| formula | symmetry | system | experiment | functional | volume [Å³ per atom] |
|---|---|---|---|---|---|
| rhombohedral Al4C3 | R-3m | - | volume 11.42 Å³/atom (diffraction) | hybrid DFT (HSE06) | 11.4 |
| Co7Nb2 | C2/m | - | - | PET-OMat-S (machine-learned potential) | 12.0 |
| LiBa2O6I | Fm-3m | - | - | SevenNet-l3i5 (machine-learned potential) | 14.3 |
| Cr3Ge | Pm-3n | +1% uniaxial strain along [111] | - | MACE-MPA-0 (machine-learned potential) | 12.1 |
| Sn2ZnBeAs4 | I-42m | - | - | MACE-MPA-0 (machine-learned potential) | 24.4 |
| Ni2AgSn4 | R-3m | - | - | DFT (r2SCAN) | 19.9 |
| Sc4PAsBi2 | P2/m | -3% biaxial strain in the (010) plane | - | DFT (r2SCAN) | 22.3 |
| layered perovskite Sr2RuO4 | I4/mmm | - | volume 13.63 Å³/atom (295 K, diffraction) | DFT (LDA) | 13.0 |
| NbZr2HfS8 | C222 | - | - | DFT-PBEsol | 21.3 |
| YC | P-6m2 | - | - | DFT-PBEsol | 16.2 |
| K2Ga3 | I4/mmm | - | - | DFT-PBEsol | 26.9 |
| CdHg2S3 | Cc | - | - | DFT (r2SCAN) | 25.9 |